PBEsol predicts that K₂NaInF₆ [Fm3̄m, no. 225] has a volume of 15.8 Å³ per atom. MACE-MPA-0 (machine-learned potential) predicts that wurtzite InN [P6₃mc, no. 186] (at 20 GPa) has a volume of 14.2 Å³ per atom. Experimentally, InN (P63mc) at ambient pressure has a volume of 15.39 Å³/atom (diffraction). PET-OMAD-S (machine-learned potential) predicts that TaVMoP₃ [P6̄, no. 174] has a volume of 14.1 Å³ per atom. r2SCAN gives LaI₃ [Fm3̄m, no. 225] a volume of 34.9 Å³ per atom. PET-OMAD-S (machine-learned potential) gives Mg₃ZnSe₄ [P4̄3m, no. 215] a volume of 25.2 Å³ per atom. PBEsol gives B2 RhAl a volume of 13.1 Å³ per atom. r2SCAN predicts that SrSi [Cmcm, no. 63] has a volume of 27.7 Å³ per atom. When SrSi (Cmcm) is measured, the volume is 27.64 Å³/atom (diffraction). PBEsol predicts that TiAgGa₂ [I4̄m2, no. 119] has a volume of 15.9 Å³ per atom. r2SCAN predicts that InTe-II (at 6 GPa) has a volume of 27.3 Å³ per atom. Experiment gives InTe (Fm-3m) at ambient pressure a volume of 29.22 Å³/atom (diffraction). PBE+D4 gives B2AsSb [P-4m2] (+2.4% biaxial strain in the (001) plane) a volume of 16.2 Å³ per atom. PET-OMAD-S (machine-learned potential) gives B1 NaF (at 6 GPa) a volume of 11.3 Å³ per atom. Experimentally, NaF (Fm-3m) at ambient pressure has a volume of 12.49 Å³/atom (341 K, diffraction). PBEsol predicts that rock-salt ZnO has a volume of 9.8 Å³ per atom. Experiment gives ZnO (P63mc) a volume of 11.80 Å³/atom (diffraction). PBE+D2 predicts that SiGe [P-3m1] has a volume of 21.0 Å³ per atom. PBEsol gives AuAgIn [F-43m] a volume of 21.5 Å³ per atom. r2SCAN predicts that Ti₂AlN [P6₃/mmc, no. 194] (at 15 GPa) has a volume of 12.1 Å³ per atom. PBE+SOC predicts that B2 ZrRu [Pm3̄m, no. 221] has a volume of 17.5 Å³ per atom. In the lab, it shows a volume of 17.21 Å³/atom (diffraction). MACE-MPA-0 (machine-learned potential) gives Cr3Si-type Nb₃Sb a volume of 18.8 Å³ per atom. Experimentally, Nb3Sb (Pm-3n) has a volume of 18.24 Å³/atom (diffraction). PBE gives rock-salt CaS [Fm-3m] a volume of 23.3 Å³ per atom. In experiments on it, the volume is 23.03 Å³/atom (diffraction). r2SCAN gives zinc-blende CdTe [F-43m] (+3% biaxial strain in the (001) plane) a volume of 35.8 Å³ per atom. Experimentally, unstrained CdTe (F-43m) has a volume of 34.01 Å³/atom (diffraction). r2SCAN gives beta-Sn [I41/amd] (+1.5% biaxial strain in the (001) plane) a volume of 28.1 Å³ per atom. As measured, unstrained Sn (I41/amd) has a volume of 27.05 Å³/atom (diffraction). PBEsol gives La₂Se₂S [P3̄m1, no. 164] (remark: doubtful: it relaxed to a cell whose proportions differ from the given one's by over 8%) a volume of 27.2 Å³ per atom. LDA+SOC gives MgCdSe₂ [P3m1, no. 156] a volume of 26.4 Å³ per atom. PET-OMat-S (machine-learned potential) predicts that C15 ZrV₂ has a volume of 16.5 Å³ per atom. Experimentally, it has a volume of 17.09 Å³/atom (diffraction). LDA gives ZrTaCN [P4/mmm, no. 123] a volume of 11.1 Å³ per atom.